Formula, Symmetry, System, lab value, Theory, Remark, Result
orthorhombic zirconium hafnium titanium oxide Zr2HfTiO8, Immm, -, -, DFT (PBEsol), -, cell parameter a 6.319 angstrom; lattice parameter b 6.751 angstrom; lattice constant c 6.771 angstrom
full-Heusler NbFe2Al, -, "neutral Nb on the Al site (Nb_Al), 32 atoms/cell", -, optB86b-vdW, -, maximum site-projected spin moment 0.007 Bohr magnetons
rhombohedral vanadium aluminum oxide VAlO3, R-3, -, -, r2SCAN meta-GGA, doubtful, density of states within about 0.4 eV of the Fermi energy 0.224 states/eV per atom; DOS spin polarization near EF 100 %
monoclinic ScBi2SbTe6, Cm, -, -, PBE+D3(BJ), "doubtful: differences from other cells or methods may come from unequal k-meshes, smearings or other settings", directionally averaged hole effective mass (harmonic mean) 0.687 m_0
HfTe2, -, "neutral Hf vacancy in a sheet, 36-atom cell, Te-rich", -, DFT (PBEsol), -, ΔEf 2.2 eV
rhombohedral AgP2BiSe6, R-3, -, "volume = 25.30 Å³/atom (293 K, diffraction)", r2SCAN+D3(BJ), -, volume 26 A^3/atom
cubic barium titanium lead oxide Ba2TiPbO6, Fm-3m, "Rb-for-Ba substitution (Rb_Ba), 1 out of 6", -, DFT (PBE), doubtful, M_tot per cell 0.352 Bohr magnetons; maximum site-projected spin moment 0.034 Bohr magnetons
tetragonal lithium metaborate, -, "Co-for-B substitution (Co_B), 1 out of 8", -, DFT (PBE), -, M_tot per cell 4 Bohr magnetons; maximum site-projected spin moment 2.890 Bohr magnetons